Bi₂CrFe (space group P3̄m1, no. 164) by r²SCAN -> magnetic moment 1.54 μB/atom
Cu₃Mn (space group Pmmm, no. 47) by PBE (remark: not the ground state) -> magnetic moment 0.93 μB/atom
CaCo₁₀Ti (space group P6/mmm, no. 191), -3% biaxial strain in the (0001) plane by PBE (remark: doubtful) -> magnetic moment 1.13 μB/atom
Al₄Co₆NbTa (space group Pmm2, no. 25) by rev-vdW-DF2 -> magnetic moment 0.28 μB/atom
tetrataenite (FeNi), +0.5% biaxial strain in the (001) plane by PBEsol -> magnetic moment 1.59 μB/atom [expt.: unstrained Fe0.5Ni0.5 (alloy, Fm-3m): saturation moment per atom 1.69 μB (experimental value quoted from Swartzendruber et al.)]
CuMnO₂ (space group P1̄, no. 2), at 4.5 GPa by r²SCAN -> magnetic moment 0.00 μB/atom
Co₇Mn (space group P4/mmm, no. 123) by PBEsol -> magnetic moment 1.86 μB/atom
FeCoNi (space group P3m1), +3.6% shear strain between [0001] and [1-100] by r²SCAN -> magnetic moment 1.79 μB/atom [expt.: unstrained Fe0.3333Co0.3333Ni0.3333 (alloy, Fm-3m): saturation moment per atom 1.7 μB (5 K, SQUID magnetometry)]
β-Fe₂O₅P by PBE -> magnetic moment 0.00 μB/atom
RuMnO4 (space group Cmmm) by r²SCAN -> magnetic moment 0.69 μB/atom
C₄Ta₃Ti₃ (space group P3m1, no. 156) by PBEsol -> magnetic moment 0.03 μB/atom
CoGe₂ (space group P3̄m1, no. 164) by WC -> magnetic moment 0.00 μB/atom
BFeNi (space group Fmmm, no. 69) by RPBE -> magnetic moment 0.65 μB/atom
NbTe₄V, 2D sheet by LDA -> magnetic moment 0.22 μB/atom
MnB2 (space group P6/mmm), +2.25% shear strain between [11-20] and [0001] by PBE (remark: not the ground state) -> magnetic moment 0.60 μB/atom [expt.: unstrained MnB2 (AlB2 type, P6/mmm): saturation moment per atom 0.0833 μB (bulk magnetic measurements)]
CuOSeV (space group Pmm2, no. 25) by RPBE -> magnetic moment 0.45 μB/atom
Fe₂PbSn (space group P6̄m2, no. 187) by PBEsol -> magnetic moment 0.95 μB/atom
AlCoO₆Sb₂ (space group Pmm2, no. 25) by r2SCAN+rVV10 -> magnetic moment 0.40 μB/atom
MoTe₄Ti (space group P4/mmm, no. 123) by HSE06 -> magnetic moment 0.51 μB/atom
S₈Sn₃V (space group R3̄m, no. 166) by r²SCAN -> magnetic moment 0.08 μB/atom
CdCoO₂ (space group R3̄m, no. 166) by PBE -> magnetic moment 0.76 μB/atom
BFePt (space group Fmmm, no. 69), on the lattice of FeCoB by PBE -> magnetic moment 0.56 μB/atom
Cd₃CoS₂Se₂ (space group Amm2, no. 38), spins ferromagnetic by PBE -> magnetic moment 0.38 μB/atom
Fe₂In₃S₈Sc (space group R3̄m, no. 166), +0.75% biaxial strain in the (0001) plane by PBE -> magnetic moment 0.57 μB/atom